Simulation summary

Pt2AgNiSi4 (Pm, no. 6), (001)-plane biaxial strain: +1.5% / DFT (PBEsol) / volume: 14.7 Å³/atom
SrHfP2O8 (P-3m1, no. 164) / MACE-MPA-0+D3(BJ) (machine-learned potential) / volume: 14.2 Å³/atom
MgAl2Se4 (I-42m, no. 121) / DFT (PBEsol) / volume: 24.7 Å³/atom
BaPt2B2 (I4/mmm, no. 139) / DFT-LDA / volume: 16.8 Å³/atom
Ba3Au2Zn2P4 (P-3m1, no. 164), (0001)-plane biaxial strain: -2% / DFT (r2SCAN) / volume: 23.7 Å³/atom
SnC (R3m) / DFT (PBEsol) / volume: 15.9 Å³/atom
Sr2Bi2O2Se3 (C2/m, no. 12), (001)-plane biaxial strain: +3% / DFT (PBEsol) / volume: 25.0 Å³/atom; vs expt.: unstrained Sr2Bi2O2Se3 (P21/c): volume = 24.33 Å³/atom (295 K, diffraction)
Sr2NiTaO6 (Fm-3m, no. 225), antiferromagnetic order between adjacent (001) planes / DFT (r2SCAN) / volume: 12.1 Å³/atom
Sn4SiS4Se6 (P3m1) / PET-OMat-S+D3(BJ) (machine-learned potential) / volume: 23.6 Å³/atom
SrAg2SnS3Se (P21, no. 4) / DFT (PBEsol) / volume: 23.8 Å³/atom
CuAl6 (I4/mmm, no. 139), (001)-plane biaxial strain: -2.25% / SevenNet-0 (machine-learned potential) / volume: 15.4 Å³/atom
AgInSeS (R3m, no. 160) / DFT (r2SCAN) / volume: 21.2 Å³/atom
MgMoIr2 (P4/mmm, no. 123) / hybrid DFT (HSE06) / volume: 14.7 Å³/atom
AgCuBi2O2Se2 (P-4m2) / DFT (PBEsol) / volume: 17.7 Å³/atom
Pb4PtS2Se3 (R3m) / DFT (PBEsol) / volume: 24.6 Å³/atom
thortveitite-type Sc2Si2O7 / hybrid DFT (HSE06) / volume: 11.5 Å³/atom; vs expt.: volume = 11.47 Å³/atom (diffraction)
ordered Mg0.5Zn0.5S0.5Se0.5 (P2/m, no. 10), at a pressure of 9 GPa / DFT (PBEsol) / volume: 16.3 Å³/atom
Al2GeS (I-42d, no. 122), at a pressure of 4 GPa / MACE-MPA-0 (machine-learned potential) / volume: 21.2 Å³/atom
MgSn3PbSe5 (Cm), +1% uniaxial strain along [001] / DFT (r2SCAN) / volume: 26.9 Å³/atom
Ni5In (Cmmm, no. 65), antiferromagnetic order between adjacent (100) planes / DFT (PBEsol) / volume: 11.7 Å³/atom
BaMgAu2As2 (P-3m1) / AM05 / volume: 22.4 Å³/atom
C32H26N2O4 (P-1, no. 2) / PBEsol+D3(BJ) / volume: 8.2 Å³/atom; vs expt.: volume = 8.84 Å³/atom (150 K, diffraction)
C4H9Cl2F3O3PSSb (P21/c, no. 14) / HSE06+D3(BJ) (remark: doubtful: the cell isn't fully relaxed) / volume: 13.5 Å³/atom; vs expt.: volume = 13.84 Å³/atom (193 K, diffraction)
CsRbNaYCl6 (F-43m, no. 216) / DFT (r2SCAN) / volume: 30.4 Å³/atom